Computed values

When TiV2O4 in No. 74 is calculated with hybrid DFT (HSE06), the net spin moment is 0.00 μ_B/atom. We ran mBEEF on Mn2CoZn in No. 99 (+1.5% (100) biaxial strain) and found that its net spin moment is 2.29 μ_B/atom. When SrMn2P2 in No. 164 is calculated with DFT (r2SCAN) (remark: doubtful: it relaxed to a cell whose proportions differ from the given one's by over 8%), the net spin moment is 1.96 μ_B/atom. When Cu3PtNi2 in No. 156 is calculated with hybrid DFT (HSE06), the net spin moment is 0.33 μ_B/atom. We ran optB88-vdW on KMnTe2 in I-4m2 and found that its net spin moment is 1.00 μ_B/atom. We ran DFT (LDA) on Ni2Ag3 in No. 166 (remark: doubtful) and found that its net spin moment is 0.08 μ_B/atom. We ran HSE12s on L21 Co2MnGa and found that its net spin moment is 1.98 μ_B/atom. Measurements on Co2MnGa (Fm-3m) find a saturation moment per atom of 1.01 μB (L21, spontaneous magnetisation at 4.2 or 5 K). When NbVBr6 in No. 139 is calculated with optB86b-vdW+SOC, the net spin moment is 0.00 μ_B/atom. We ran PBEsol+SOC on LaMn2Al2C in No. 123 (remark: doubtful: the result may owe much to the strain of another method's geometry) and found that its net spin moment is 0.32 μ_B/atom. We ran DFT (PBEsol) on Ti3RuPt2Fe3Al3 in No. 44 and found that its net spin moment is 0.08 μ_B/atom. When FeGaO3 in No. 194 is calculated with PBEsol+SOC (remark: not the ground state), the net spin moment is 0.99 μ_B/atom. In the lab, FeGaO3 (orthorhombic Pc2_1n, Pna21) shows a saturation moment per atom of 0.09 μB (ceramic, 5 K, vibrating sample magnetometry). When Pt3Ni2Au in No. 123 (at p = 10 GPa) is calculated with hybrid DFT (HSE06), the net spin moment is 0.52 μ_B/atom. We ran hybrid DFT (HSE06) on Ti3Rh in Fm-3m (remark: not the ground state; doubtful: the cells may be in different spin or electronic states, so their differences needn't come from the stated change) and found that its net spin moment is 0.77 μ_B/atom. When Ag2CoSnS4 in I-42m (-0.8% biaxial strain in the (100) plane) is calculated with DFT (r2SCAN), the net spin moment is 0.00 μ_B/atom. We ran hybrid DFT (HSE06) on Mg2EuAs2 in P-3m1 (-1% biaxial strain in the (0001) plane) and found that its net spin moment is 1.40 μ_B/atom. We ran WC on CoPt2Ni in No. 10 (-1.2% (001) biaxial strain) and found that its net spin moment is 0.80 μ_B/atom. When Sr2Fe2OS2Br2 in No. 139 is calculated with HSE12, the net spin moment is 0.89 μ_B/atom. We ran DFT (LDA) on VCl2 in C2/m and found that its net spin moment is 0.00 μ_B/atom. We ran DFT (PBEsol) on Sc4IrAu in No. 123 (remark: doubtful) and found that its net spin moment is 0.17 μ_B/atom. When CaCr2As2 in No. 164 is calculated with hybrid DFT (HSE06) (remark: not the ground state), the net spin moment is 1.60 μ_B/atom. We ran hybrid DFT (HSE06) on MnCN2 in No. 166 and found that its net spin moment is 0.00 μ_B/atom. When fct FePt is calculated with DFT (r2SCAN), the net spin moment is 1.77 μ_B/atom. As measured, it has a net moment of 1.7 μB/atom. When Mn2NiPt9 in P-3m1 is calculated with r2SCAN+SOC, the net spin moment is 0.87 μ_B/atom. When Fr2MnI2Cl4 in No. 139 is calculated with HSEsol, the net spin moment is 0.33 μ_B/atom.